Computed values

Crystal; Space group; System; Method; Remark; Magnetic moment per atom [μB/atom]; experiment
tetragonal PbMnSeTe; P4mm; -; HISS; not the ground state; 1.2; -
tetragonal MnCu₂SiSe₄; I4̄2m; fixed Cu₂CdSiSe₄ cell; GGA-PBEsol; -; 0.6; -
hexagonal MoTiS₂Te₂; P6̄m2; -; optB88-vdW; -; 0.0; -
stranskiite (Zn₂CuAs₂O₈); -; -; r²SCAN; -; 0.1; -
monoclinic HgMnCl₂; C2/m; biaxially strained by +2.4% in the (010) plane; PBEsol+SOC; -; 0.0; -
Ti2CoGa; F-43m; -; DFT-LDA; -; 0.5; -
orthorhombic manganese telluride; Cmc2₁; (100)-plane biaxial strain: +2.4%, cell clamped out of plane; HSE; -; 0.0; -
orthorhombic manganese metasilicate; Pmma; fixed CuSiO₃ cell; r2SCAN+rVV10; -; 1.0; -
hexagonal InNiTi; P6₃/mmc; fixed TiPtIn cell; DFT-LDA; -; 0.0; -
tetragonal vanadyl molybdate; P4/n; -; HISS; -; 0.1; -
tetragonal CoMnTbSi₂; I4̄m2; -; PBEsol+SOC; -; 1.5; -
Ti3Rh2Ag; P4/mmm; -; r²SCAN; -; 0.3; -
rhombohedral AgNi₄; R3̄m; fixed Pd₄Ag cell; PBEsol+SOC; -; 0.5; -
trigonal Fe₅HfS₆; P3̄1m; -; HSE; not the ground state; 0.5; -
hexagonal InNi; P6/mmm; fixed CuIn cell; r²SCAN; -; 0.0; -
hexagonal SnFe₃; -; -; HSE12s; doubtful: the cells may be in different spin or electronic states, so their differences needn't come from the stated change; 2.3; net moment 1.7 μB/atom (at 2 K, by SQUID magnetometry, on a single crystal)